DFT results

DFT-PBE run on rhombohedral InGaO₃ in R3̄ finished: volume = 12 Å³/atom; vs experiment: InGaO3 (P63/mmc): volume = 11.42 Å³/atom (diffraction)
DFT (LDA) run on HfNI in R-3m finished: volume = 20 Å³/atom
DFT-PBE run on PbSnSSe in Cm finished: volume = 27 Å³/atom
DFT-PBEsol run on S-phase Al₂CuMg finished: volume = 16 Å³/atom; vs experiment: volume = 16.55 Å³/atom (diffraction)
DFT (r2SCAN) run on monoclinic Al₃YO₆ in Cm finished: volume = 11 Å³/atom
DFT-PBEsol run on bismuth-I finished: volume = 35 Å³/atom; vs experiment: volume = 35.38 Å³/atom (diffraction)
MACE-MPA-0 (machine-learned potential) run on monoclinic ZnLi₂SiGeO₆ in P2 finished: volume = 14 Å³/atom
MACE-MPA-0 (machine-learned potential) run on orthorhombic SnZr₂Ba₃O₉ in Cmmm finished: volume = 15 Å³/atom
PET-OMAD-S+D3(BJ) (machine-learned potential) run on BiSb3Se2TeS3 in Cm finished: volume = 25 Å³/atom
PET-OMat-S (machine-learned potential) run on cubic Ru₃NiSi₈ in Pm3̄m finished: volume = 15 Å³/atom
DFT (LDA) run on hexagonal WNb₂Ta₃C₆ in P6̄2m finished: volume = 11 Å³/atom
PET-OMAD-S (machine-learned potential) run on MgAg in R-3m finished: volume = 18 Å³/atom; vs experiment: MgAg (Pm-3m): volume = 18.00 Å³/atom (diffraction)